Simulation summary

compound	symmetry	system	method	remark	calculated E_gap [eV]	experiment
MgCd₂ZnTe₄ (magnesium cadmium zinc telluride)	Cm	applied [100]–[010] shear of +3%	GGA-PBEsol	-	1.05	-
InGaTe₂ (indium gallium telluride)	-	2D form	rSCAN	-	1.70	-
ZnLa₄As₄O	P-43m	+3% (001) biaxial strain	GGA-PBEsol	-	0.00	-
Ga₂InP₂As	Imm2	-	HSE06@PBE	-	1.16	-
Al₂CdSe₂Te₂	C2	biaxially strained by +3% in the (001) plane, cell otherwise fixed	HSE06@PBE	-	2.23	-
Bi₂TaNbO₈ (bismuth tantalum niobium oxide)	Pm	ε_[100] = +3%, uniaxial	rSCAN	-	2.40	-
Li₄PCl	R-3m	-	HSE06@PBE	-	1.48	-
SrCa3F8	Pm-3m	-	HSE06@PBE	-	9.32	-
ZnMgGe₂O₆	R3	ε_[11-20] = -1.6%, uniaxial	HSE06@PBE	-	4.89	-
VSe (vanadium selenide)	P6₃/mmc	-	GGA-PBE	not the ground state	0.00	-
Rb₃NbO₈ (rubidium niobium oxide)	I-42m	-	HSE06@PBE	-	5.10	-
MoTaN₂I₂	P-6m2	-	GGA-PBE	-	0.00	-
ZrNb₃O₈ (zirconium niobium oxide)	Pmmm	cell parameters taken from ZrHf₃O₈	WC	-	0.00	-
2H-WSe₂	-	-1.5% (0001) biaxial strain	PBE0@PBE	-	1.95	unstrained WSe2 (P63/mmc): band gap = 1.2 eV (indirect)
Ti-Cu compound TiCu	P-6m2	at 3 GPa	r2SCAN meta-GGA	-	0.00	-
PbTiO3	Amm2	-	GW (G₀W₀@PBE)	-	4.00	-
Al₅InWO₁₂ (aluminum indium tungsten oxide)	P1	-	r2SCAN meta-GGA	-	3.29	-
K₃As (potassium arsenide)	P6₃/mmc	-	GW (G₀W₀@PBE)	-	0.48	-
alarsite (AlAsO₄)	-	-	HSE06@PBE	-	5.68	-
ScY₃Si₆N₈O₆	Cm	ε_[100] = +1%, uniaxial	GGA-PBEsol	-	2.56	-
Sc₂O₃ (scandium oxide)	R-3c	-	mBJ	-	5.44	Sc2O3 (Ia-3): band gap = 6.3 eV
Sn₂S₃Se	Imm2	-0.75% (001) biaxial strain	mBJ	-	1.39	-
Y₂InGaO₆ (yttrium indium gallium oxide)	P-6m2	ε_[11-20] = +2%, uniaxial	GGA-PBEsol	-	2.31	-
SiGe9	Imm2	-1.5% biaxial strain in the (100) plane, other dimensions held	GFN1-xTB (tight binding)	-	0.00	-